TiAuAl (P63/mmc): theory against experiment

Lattice constant c: expt.: 5.829 Å (InNi2 type, annealed at 500 C, quenched, X-ray powder diffraction) | calculated: r2SCAN meta-GGA 5.754 Å
Lattice constant a: expt.: 4.41 Å (diffraction) | calculated: r2SCAN meta-GGA 4.419 Å